- K2SiO3 [#64]: hybrid DFT (HSE06) calculated band gap 6.1 eV
- Hf3Nb2B6 [#65]: DFT (r2SCAN) bare Drude plasma energy 4.32 eV, smallest principal Drude plasma energy ħω_p 2.93 eV, energy of the lowest plasmon mode 21.48 eV, absorptance averaged over the solar spectrum in the opaque limit 47 %, luminous transmittance T_lum for a 10 nm thin film 25 %, width of the photon-energy range with hyperbolic dispersion 0.00 eV
- ordered Zr0.5Ti0.5O2 [#14]: hybrid DFT (HSE06) calculated band gap 3.7 eV [experiment: Zr0.5Ti0.5O2 (alloy, Pbcn): band gap = 3.65 eV (diffuse reflectance at room temperature)]
- La2MnRh3As4 [P-4m2]: DFT (r2SCAN) heat of formation -1.0 eV/atom
- Na3AlH6 [P21/c]: DFT (r2SCAN) electric field gradient V_zz at Al -0.28 ×10²¹ V/m², aluminum electric field gradient (EFG) asymmetry parameter 0.97, unsigned quadrupole coupling constant (QCC) of Al 0.977 MHz, frequency of the uppermost Al NQR line 0.260 MHz
- Ca2Co5Si4 [Fmmm]: DFT (r2SCAN) ρλ product along the least favorable axis 80.3 ×10⁻¹⁶ Ω m²
- Ba3Cu2O4F2 [#139]: DFT (r2SCAN) heat of formation -2.5 eV/atom
- La4Co2Sn5 [C2/m]: DFT (r2SCAN) electric field gradient V_zz at Co -2.81 ×10²¹ V/m², cobalt electric field gradient (EFG) asymmetry parameter 0.07, unsigned quadrupole coupling constant (QCC) of Co 28.5 MHz, frequency of the uppermost Co NQR line 6.11 MHz
- CaLaAgSi3 [#69]: DFT (r2SCAN) reflectivity for light of wavelength 450 nm 42 %, reflectivity for light of wavelength 550 nm 47 %, reflectivity for light of wavelength 633 nm 41 %, reflectivity for light of wavelength 650 nm 40 %
- C32H28CaO14PbS4 [#12]: r2SCAN+rVV10 2p-projected electron count per C site in the occupied bands 2.8, occupied C 2p band center relative to the valence band maximum -5.06 eV, 2p-projected electron count per O site in the occupied bands 4.8, occupied O 2p band center relative to the valence band maximum -3.39 eV, 3p-projected electron count per S site in the occupied bands 2.1, occupied S 3p band center relative to the valence band maximum -5.94 eV
- Cs2KCmF6 [#2]: DFT (r2SCAN) splitting between the top valence band and the next same-spin band 0.00 eV, energy spacing ΔE between the α- and β-spin valence-band tops 2.72 eV
- IrBiSb [#14]: hybrid DFT (HSE06) calculated band gap 0.2 eV
- TaF5 [#15]: hybrid DFT (HSE06) calculated minimum direct band gap 7.34 eV, bandgap calculated with spin–orbit coupling (SOC) 7.22 eV, calculated SOC-corrected minimum direct gap 7.22 eV
- Ca2P6O17 [#4]: DFT (r2SCAN) density 2.37 g/cm^3
- KCeBr4 [#12]: hybrid DFT (HSE06) calculated band gap 4.2 eV
- ordered Mg0.5Cd0.5Te [#156]: r2SCAN+rVV10 electric field gradient V_zz at Mg 0.103 ×10²¹ V/m², magnesium electric field gradient (EFG) asymmetry parameter 0.00, unsigned quadrupole coupling constant (QCC) of Mg 0.495 MHz, frequency of the uppermost Mg NQR line 0.148 MHz, electric field gradient V_zz at Cd -0.175 ×10²¹ V/m², cadmium electric field gradient (EFG) asymmetry parameter 0.00